First-principles data

Formula	Space group	Functional	Result	measured
yttrium indium selenide (YInSe2)	R-3m	r2SCAN meta-GGA	electronic permittivity by r2SCAN 8.51	-
VRh3 intermetallic	P63/mmc	r2SCAN meta-GGA	formation energy -0.42 eV per atom	-
potassium copper nickel chloride (K2CuNiCl6)	P21/c	HSE06 hybrid DFT	calculated least direct gap 2.46 eV	-
HgIn2S4 (mercury thioindate)	I-42m	HSE06 hybrid DFT	calculated least direct gap 1.99 eV	HgIn2S4 (Fd-3m): smallest direct gap 1.75 eV (optical reflection)